DFT results

monoclinic ordered Na0.5Li0.5C (C2, monoclinic), neutral C vacancy (site 3 of 3), 24-atom cell
functional: GGA-PBE
remark: doubtful
maximum site-projected spin moment: 0.470 μ_B

MnAl2O4 (I41/amd)
functional: GGA-PBEsol
maximum site-projected spin moment: 4.752 μ_B
experiment: MnAl2O4 (cubic, Fd-3m): ordered moment 3.91 μB (for Mn, 4.2 K)

monoclinic ordered Ge1.5Si1.5N4 (C2, monoclinic), neutral N vacancy (site 3 of 4), 28-atom cell
functional: GGA-PBEsol
maximum site-projected spin moment: 0.192 μ_B

CrBr3 (R-3)
functional: DFT-LDA
maximum site-projected spin moment: 3.173 μ_B
experiment: ordered moment 2.74 μB (for Cr, extrapolated to 0 K, by neutron diffraction, on a powder)

monoclinic ordered Hf0.5Ti0.5O2 (Pc, monoclinic), neutral Hf vacancy, 24-atom cell
functional: GGA-PBEsol
maximum site-projected spin moment: 0.517 μ_B

GeBi2Te4, neutral Ge vacancy in a sheet, under +1% of biaxial strain in its plane, 28-atom cell
functional: GGA-PBE
maximum site-projected spin moment: 0.000 μ_B

CoZnO2 (P-4m2)
functional: HSE
maximum site-projected spin moment: 2.432 μ_B

spinel CdCr2Se4
functional: revTPSS
maximum site-projected spin moment: 3.048 μ_B

stannite Cu2CoSnS4
functional: GGA-PBEsol
maximum site-projected spin moment: 1.787 μ_B

cubic GdPd3 (Pm-3m, cubic), (111) facet, 9.4 Å film
functional: GGA-PBEsol
maximum site-projected spin moment: 6.792 μ_B

In2GaAl2P5 (Cm), neutral In vacancy (site 2 of 2), 30-atom cell
functional: PBEsol+D3
maximum site-projected spin moment: 0.212 μ_B

cubic Rb2MnHgF6 (Fm-3m, cubic)
functional: GGA-PBE
maximum site-projected spin moment: 2.817 μ_B

TiCrBr2Cl4, sheet
functional: GGA-PBE
maximum site-projected spin moment: 2.839 μ_B

monoclinic K6Cl5Br (C2/m, monoclinic), S substituting for Cl (site 1 of 3), 20% S
functional: GGA-PBEsol
remark: doubtful
maximum site-projected spin moment: 0.525 μ_B

O1-CoO2 (P-3m1), sheet, 2 layers
functional: LDA+U
maximum site-projected spin moment: 1.060 μ_B

tetragonal ZrO2 (P42/nmc, tetragonal), Nb substituting for Zr, 1 in 8
functional: GGA-PBEsol
remark: doubtful
maximum site-projected spin moment: 0.428 μ_B